Computed values

Q: What does RPBE give for a two-dimensional crystal of SSeSn?
A: The calculated band gap is 1.05 eV.

Q: What does GGA-PBEsol give for ordered Sn₀.₃Ge₀.₃Si₀.₄ (Imm2, #44) (+1.5% equibiaxial strain in (001), other strain components zero)?
A: The calculated band gap is 0.00 eV.

Task: estimate the GGA-PBE result for ordered Ta₀.₅Nb₀.₅P (Imm2, #44) (uniaxial [010] strain of +0.5%).
Answer: calculated band gap 0.00 eV

Task: estimate the GW (G0W0 from PBE) result for ordered BaS₀.₅Te₀.₅ (R3̄m, #166) (biaxially strained by +1.5% in the (0001) plane).
Answer: calculated band gap 2.83 eV

Q: What does r2SCAN+rVV10 give for B₅GaN₃P₃ (Amm2, #38) (at 1.5 GPa)?
A: The calculated band gap is 0.00 eV.

Task: estimate the GLLB-SC result for ordered GeS₀.₅Se₀.₅ (P2₁/m, #11).
Answer: calculated band gap 1.66 eV
In experiments on GeS0.5Se0.5 (alloy, Pnma), the band gap is 1.38 eV (polarised absorption and photoreflectance).

Task: estimate the r2SCANh result for Cu2InScO4 (P-3m1).
Answer: calculated band gap 1.64 eV

Q: What does r2SCAN0 give for AsMg₂RbSe (I4̄m2, #119)?
A: The calculated band gap is 2.16 eV.

Task: estimate the HSE06@PBE result for BiCsO₂ (P4mm, #99).
Answer: calculated band gap 1.94 eV

Q: What does GGA-PBE give for Sr2Ag2SiGe (Pmm2)?
A: The calculated band gap is 0.00 eV.

Task: estimate the LDA result for WMoTe4 (P-6m2) (-1.5% biaxial strain in the (0001) plane).
Answer: calculated band gap 0.65 eV

Q: What does GW (G0W0 from PBEsol) give for ordered Hf₀.₅Zr₀.₅O₂ (P4̄m2, #115) (at 3 GPa)?
A: The calculated band gap is 5.99 eV.

Task: estimate the HSE06@PBE result for ordered MgGe₀.₅Si₀.₅N₂ (Pc, #7) (uniaxial ε_[100] = +2%, ε⊥ = 0).
Answer: calculated band gap 4.82 eV

Task: estimate the HSE06@PBE result for AlNbO₆Pb₂ (P4/mmm, #123).
Answer: calculated band gap 2.47 eV

Task: estimate the GW (G0W0 from PBE) result for MgTiSe3 (P4mm).
Answer: calculated band gap 1.85 eV

Task: estimate the LDA result for FKN₂W (P4/mmm, #123) (at the lattice parameters of RbWN₂F).
Answer: calculated band gap 0.00 eV